How well do first-principles methods describe TbPtSi (Pnma)?

Volume. Calculations give 18.96 Å³/atom with DFT-PBE and 18.71 Å³/atom with DFT-r2SCAN. Experiment gives 18.48 Å³/atom (diffraction).